Task: estimate the hybrid DFT (HSE06) result for A15 Ti₃Au.
Answer: mean atomic volume 16.4 Å^3/atom
Experimentally, it has a volume of 16.54 Å³/atom (diffraction).

Task: estimate the r²SCAN0 result for schreibersite (triiron phosphide).
Answer: mean atomic volume 12.9 Å^3/atom

Q: What does rVV10 give for monoclinic phosphoric acid (P2₁/c)?
A: The mean atomic volume is 9.8 Å^3/atom.
Experiment gives H3PO4 (P21/c) a volume of 10.02 Å³/atom (diffraction).

Task: estimate the r²SCAN0 result for orthorhombic Fe₄O₅ (Cmcm).
Answer: mean atomic volume 9.8 Å^3/atom
Experimentally, it has a volume of 9.94 Å³/atom (diffraction).

Q: What does B3LYP give for cubic tricobalt tetrasulfide (Fd-3m)?
A: The mean atomic volume is 16.3 Å^3/atom.
As measured, it has a volume of 14.84 Å³/atom (diffraction).

Q: What does DFT-PBEsol give for hexagonal ferric selenite (P6₃/m)?
A: The mean atomic volume is 14.2 Å^3/atom.
In experiments on it, the volume is 14.04 Å³/atom (293 K, diffraction).

Q: What does DFT (r2SCAN) give for monoclinic titanium trisulfide (P2₁/m)?
A: The mean atomic volume is 19.3 Å^3/atom.
Measurements on TiS3 (P21/m) find a volume of 18.12 Å³/atom (293 K, diffraction).

Q: What does rev-vdW-DF2 give for kesterite CZTS?
A: The mean atomic volume is 20.1 Å^3/atom.
In experiments on Cu2ZnSnS4 (I-4), the volume is 20.02 Å³/atom (293 K, diffraction).

Q: What does r²SCAN+D3 give for trirutile zinc tantalate?
A: The mean atomic volume is 11.4 Å^3/atom.
Experiment gives ZnTa2O6 (Pbcn) a volume of 11.32 Å³/atom (diffraction).

Q: What does DFT (r2SCAN) give for cubic BaZrO3 (Pm-3m)?
A: The mean atomic volume is 14.9 Å^3/atom.
Experiment gives BaZrO3 (Pm-3m) a volume of 14.73 Å³/atom (diffraction).

Task: estimate the HSE06+D3 result for hexagonal Pr₃Ga₃Ge₂O₁₀S₃ (P-62c).
Answer: mean atomic volume 15.2 Å^3/atom

Task: estimate the rVV10 result for orthorhombic Cs₂HgSn₃S₈ (P2₁2₁2₁).
Answer: mean atomic volume 30.5 Å^3/atom
In experiments on it, the volume is 30.25 Å³/atom (293 K, diffraction).

Task: estimate the rVV10 result for smithsonite (ZnCO3) (R-3c).
Answer: mean atomic volume 9.7 Å^3/atom
Experiment gives it a volume of 9.39 Å³/atom (diffraction).

Task: estimate the AM05 result for orthorhombic PrPt (Pnma).
Answer: mean atomic volume 23.7 Å^3/atom

Q: What does rVV10 give for cubic Laves phase LaRu₂?
A: The mean atomic volume is 19.7 Å^3/atom.
As measured, it has a volume of 19.10 Å³/atom (diffraction).

Task: estimate the AM05 result for L12 Cu₃Au (Pm-3m).
Answer: mean atomic volume 12.8 Å^3/atom
As measured, it has a volume of 13.08 Å³/atom (diffraction).

Task: estimate the DFT (r2SCAN) result for rhombohedral AgBiP₂Se₆ (R-3).
Answer: mean atomic volume 27.2 Å^3/atom
Experimentally, AgBiP2Se6 (R-3) has a volume of 25.30 Å³/atom (293 K, diffraction).

Task: estimate the PBEsol, at 300 K with vibrations, on the crystal relaxed again in that result for rocksalt sodium bromide (Fm-3m).
Answer: mean atomic volume 27.1 Å^3/atom
In experiments on it, the volume is 26.65 Å³/atom (305 K, diffraction).

Q: What does r²SCANh give for chrysoberyl (beryllium aluminate)?
A: The mean atomic volume is 8.1 Å^3/atom.
In experiments on it, the volume is 8.12 Å³/atom (298 K, diffraction).

Q: What does vdW-DF3-opt2 give for chalcopyrite magnesium silicon phosphide (I-42d)?
A: The mean atomic volume is 20.9 Å^3/atom.
Experiment gives MgSiP2 (I-42d) a volume of 20.65 Å³/atom (diffraction).

Q: What does PBE+U give for orthorhombic iron oxychloride (Pmmn)?
A: The mean atomic volume is 19.2 Å^3/atom.
In the lab, FeOCl (Pmmn) shows a volume of 16.47 Å³/atom (diffraction).

Task: estimate the vdW-DF-cx result for Mn7SiO12 (I41/acd).
Answer: mean atomic volume 10.3 Å^3/atom
In experiments on it, the volume is 10.19 Å³/atom (diffraction).

Task: estimate the OFR2 result for cubic cobalt diselenide.
Answer: mean atomic volume 16.3 Å^3/atom
Measurements on it find a volume of 16.76 Å³/atom (diffraction).

Q: What does vdW-DF3-opt2 give for C15 NbCr2 (Fd-3m)?
A: The mean atomic volume is 13.7 Å^3/atom.
Measurements on it find a volume of 14.13 Å³/atom (diffraction).

Task: estimate the hybrid DFT (HSE06) result for orthorhombic La₄FeSb₂S₁₀ (Pbcm).
Answer: mean atomic volume 22.6 Å^3/atom
In the lab, La4FeSb2S10 (Pbcm) shows a volume of 22.43 Å³/atom (293 K, diffraction).

Task: estimate the r²SCAN+rVV10 result for RbCu2VS4 (Ama2).
Answer: mean atomic volume 22.1 Å^3/atom
In experiments on it, the volume is 22.71 Å³/atom (293 K, diffraction).

Task: estimate the DFT-PBEsol result for pseudo-hollandite TlCr₅Se₈.
Answer: mean atomic volume 19.6 Å^3/atom
In the lab, it shows a volume of 20.76 Å³/atom (diffraction).

Task: estimate the r²SCANh result for C14 CaMg₂.
Answer: mean atomic volume 28.4 Å^3/atom
As measured, it has a volume of 28.74 Å³/atom (293 K, diffraction).

Task: estimate the DFT-PBEsol result for beta-Ga2Se3 (Cc).
Answer: mean atomic volume 24.4 Å^3/atom
In experiments on it, the volume is 24.56 Å³/atom (diffraction).

Q: What does DFT (r2SCAN) give for Ta2AlC MAX phase (P63/mmc)?
A: The mean atomic volume is 14.3 Å^3/atom.

Task: estimate the r²SCAN0 result for rhombohedral silver tantalate (R3c).
Answer: mean atomic volume 12.0 Å^3/atom
Measurements on it find a volume of 12.10 Å³/atom (diffraction).

Task: estimate the hybrid DFT (HSE06) result for α-potassium nitrate.
Answer: mean atomic volume 16.5 Å^3/atom
As measured, it has a volume of 15.96 Å³/atom (298 K, diffraction).